First-principles data

Task: estimate the PBEsol result for Sc₃In₂N₅ (I4/mmm).
Answer: length of lattice vector a 3.213 Å, unit-cell parameter c 22.80 Å, D_calc 6.133 g cm⁻³, mean nearest-neighbour distance 2.232 Å and minimum nearest-neighbour distance 2.185 Å

Task: estimate the PBE result for TiHfCN (R3m).
Answer: length of lattice vector a 3.156 Å, unit-cell parameter c 15.41 Å, D_calc 9.456 g cm⁻³, mean nearest-neighbour distance 2.209 Å and minimum nearest-neighbour distance 2.179 Å

Task: estimate the PBE result for a freestanding sheet of YCBr.
Answer: length of lattice vector a 3.792 Å, b-axis length 7.038 Å and distance between the outermost atomic planes 6.667 Å

Task: estimate the PBE result for B1 strontium sulfide.
Answer: length of lattice vector a 6.056 Å
When SrS (Fm-3m) is measured, a = 6.02 Å.